DFT results

[GW (G₀W₀@r²SCAN)] sillimanite (Al2SiO5): calculated widest band gap in the vicinity of the Fermi level = 8.143 eV, calculated occupied-unoccupied gap = 8.143 eV; vs experiment: band gap = 9.1 eV (single crystal, XPS valence edge plus core-level electron energy loss onset)
[LDA] chromium oxide trifluoride [P4_1], neutral F vacancy (site 2 of 3), 40 atoms/cell: calculated widest band gap in the vicinity of the Fermi level = 0.355 eV, calculated occupied-unoccupied gap = 0.355 eV
[r²SCAN] Pb7S3SeTe3 [Cm]: calculated widest band gap in the vicinity of the Fermi level = 0.561 eV, calculated occupied-unoccupied gap = 0.561 eV
[DD-r²SCANH] InGaAl2P4 [Pmm2], neutral In-on-Ga antisite, 64-atom cell: calculated widest band gap in the vicinity of the Fermi level = 2.408 eV, calculated occupied-unoccupied gap = 2.408 eV
[TM] chalcopyrite magnesium silicon phosphide, Ni substituting for Si, 1 out of 16: calculated widest band gap in the vicinity of the Fermi level = 0.510 eV, calculated occupied-unoccupied gap = 0.087 eV; vs experiment: undoped MgSiP2 (chalcopyrite, I-42d): band gap = 2.34 eV (UV-vis-NIR transmittance)
[TASK] CdZn3Te4 [P1], Hg substituting for Cd, 1 out of 4: calculated widest band gap in the vicinity of the Fermi level = 2.111 eV, calculated occupied-unoccupied gap = 2.111 eV
[HSE06] wurtzite-stannite copper zinc silicon sulfide, Pd substituting for Zn, 1 out of 4: calculated widest band gap in the vicinity of the Fermi level = 1.790 eV, calculated occupied-unoccupied gap = 0.568 eV; vs experiment: undoped Cu2ZnSiS4 (orthorhombic, wurtzite-derived, Pmn21): band gap = 3.25 eV
[HSE06] SrNi2ZnF8 [Cmmm], H substituting for F (next to 2 Ni and 1 Zn), 1 in 32 (remark: doubtful: two programs disagree under PBEsol): calculated widest band gap in the vicinity of the Fermi level = 4.990 eV, calculated occupied-unoccupied gap = 4.990 eV
[DD-r²SCANH] monoclinic gallium oxide, Cu substituting for Ga (4-fold site), 1 out of 12: calculated widest band gap in the vicinity of the Fermi level = 3.157 eV, calculated occupied-unoccupied gap = 3.157 eV, net magnetic moment of the simulation cell (spin only) = 2 μB, largest local spin magnetic moment μ_spin = 1.138 μB; vs experiment: Ga2O3 (C2/m): optical gap = 4.92 eV (the energy of the lowest exciton, at an unstated temperature, by spectroscopic ellipsometry, on a single crystal)
[DD-RSH-CAM] KNaHgTe2 [I-4m2]: calculated widest band gap in the vicinity of the Fermi level = 1.206 eV, calculated occupied-unoccupied gap = 1.206 eV
[HSE06] orthorhombic strontium stannate [Pnma], Ba substituting for Sr, 1 out of 8 (remark: doubtful: the cell isn't fully relaxed): calculated widest band gap in the vicinity of the Fermi level = 3.486 eV, calculated occupied-unoccupied gap = 3.486 eV; vs experiment: SrSnO3 (Pnma): optical gap = 3.88 eV (298 K, direct allowed transition, undoped, UV-visible absorption)
[r²SCAN+rVV10] La2YLu3O9 [P3m1], neutral Lu-on-La antisite (site 2 of 2), 60 atoms/cell: calculated widest band gap in the vicinity of the Fermi level = 3.740 eV, calculated occupied-unoccupied gap = 3.740 eV
[TM] chalcopyrite magnesium silicon arsenide [I-42d], Sn substituting for Mg, 1 out of 10: calculated widest band gap in the vicinity of the Fermi level = 0.840 eV, calculated occupied-unoccupied gap = 0.000 eV; vs experiment: undoped MgSiAs2 (I-42d): band gap = 1.83 eV
[HSE06] HfTi2GeO8 [Pmm2], Bi substituting for Ge, 1 out of 4: calculated widest band gap in the vicinity of the Fermi level = 1.256 eV, calculated occupied-unoccupied gap = 0.978 eV, net magnetic moment of the simulation cell (spin only) = 1 μB, largest local spin magnetic moment μ_spin = 0.213 μB
[HSE06] MgAg2SiS4 [I-42m], neutral Mg vacancy, 32 atoms/cell: calculated widest band gap in the vicinity of the Fermi level = 2.014 eV, calculated occupied-unoccupied gap = 0.000 eV, net magnetic moment of the simulation cell (spin only) = 2 μB, largest local spin magnetic moment μ_spin = 0.157 μB
[PBE0-1/3] HfMoSb4 [Cm], As substituting for Sb (next to 3 Hf and 2 Mo), 1 out of 32 (remark: doubtful): calculated widest band gap in the vicinity of the Fermi level = 1.128 eV, calculated occupied-unoccupied gap = 1.128 eV
[r²SCAN+rVV10] BiSbSe3 [Pmn2_1], Ti substituting for Bi (5-fold site), 1 out of 8: calculated widest band gap in the vicinity of the Fermi level = 0.879 eV, calculated occupied-unoccupied gap = 0.000 eV
[r²SCAN] Cs2CaCd2Te4 [C2/m], neutral Te vacancy (3-fold site), 36 atoms/cell: calculated widest band gap in the vicinity of the Fermi level = 1.498 eV, calculated occupied-unoccupied gap = 1.498 eV
[r²SCAN] In3GaAl4As8 [Pm], Ge substituting for As (site 6 of 8), 1 out of 16: calculated widest band gap in the vicinity of the Fermi level = 1.146 eV, calculated occupied-unoccupied gap = 0.000 eV
[SCAN+rVV10] K2MgCl2I2 [I4/mmm], S substituting for Cl, 1 out of 10: calculated widest band gap in the vicinity of the Fermi level = 3.012 eV, calculated occupied-unoccupied gap = 1.122 eV
[HISS] alpha-mercury sulfide, Si substituting for Hg, 1 out of 12 (remark: doubtful): calculated widest band gap in the vicinity of the Fermi level = 0.959 eV; vs experiment: undoped HgS (red HgS, P3121): band gap = 2.1 eV
[HSE12] platinum disulfide, neutral S vacancy in a sheet, 36 atoms/cell: calculated widest band gap in the vicinity of the Fermi level = 1.654 eV, calculated occupied-unoccupied gap = 1.654 eV
[HSE06] Sr3YRhO6 [R-3c], Ca substituting for Y, 1 out of 4: calculated widest band gap in the vicinity of the Fermi level = 2.480 eV, calculated occupied-unoccupied gap = 0.481 eV, net magnetic moment of the simulation cell (spin only) = 1 μB, largest local spin magnetic moment μ_spin = 0.345 μB
[vdW-DF-cx] Ba2MnAs2O8 [P-1]: calculated widest band gap in the vicinity of the Fermi level = 1.195 eV, calculated occupied-unoccupied gap = 1.195 eV
[r²SCAN+D3(BJ)] Sc5InN6 [Pmmm]: calculated widest band gap in the vicinity of the Fermi level = 0.830 eV, calculated occupied-unoccupied gap = 0.830 eV
[HSE06+D3(BJ)] Hf2ZrTiS8 [P1], As substituting for S (site 8 of 8), 1 out of 16: calculated widest band gap in the vicinity of the Fermi level = 0.650 eV, calculated occupied-unoccupied gap = 0.000 eV
[HSE06] Sr2ZrPbO6 [P21/c], La substituting for Zr, 1 in 4: calculated widest band gap in the vicinity of the Fermi level = 3.277 eV, calculated occupied-unoccupied gap = 0.000 eV, net magnetic moment of the simulation cell (spin only) = 1 μB, largest local spin magnetic moment μ_spin = 0.149 μB
[HSE06] PdSeO3, P substituting for O (3-fold site) in a sheet, 1 in 18 (remark: doubtful: it relaxed to a cell whose proportions differ from the given one's by over 8%): calculated widest band gap in the vicinity of the Fermi level = 2.184 eV, calculated occupied-unoccupied gap = 2.184 eV, net magnetic moment of the simulation cell (spin only) = 1 μB, largest local spin magnetic moment μ_spin = 0.163 μB
[PBEsol0] GaAl7N4P4 [Cm]: calculated widest band gap in the vicinity of the Fermi level = 1.017 eV, calculated occupied-unoccupied gap = 1.017 eV
[HSE06] TiSn2S6, Nb substituting for Ti in a sheet, 1 out of 4: calculated widest band gap in the vicinity of the Fermi level = 1.152 eV, calculated occupied-unoccupied gap = 0.000 eV
[GW (G₀W₀@PBEsol)] LaCuOTe [P4/nmm]: calculated widest band gap in the vicinity of the Fermi level = 2.356 eV, calculated occupied-unoccupied gap = 2.356 eV; vs experiment: band gap = 2.31 eV (293 K, optical absorption edge)
[DSH] Mg2SiO4 [P-3m1]: calculated widest band gap in the vicinity of the Fermi level = 8.969 eV, calculated occupied-unoccupied gap = 8.969 eV; vs experiment: Mg2SiO4 (Pnma): optical gap = 8.4 eV (optical absorption and reflectivity)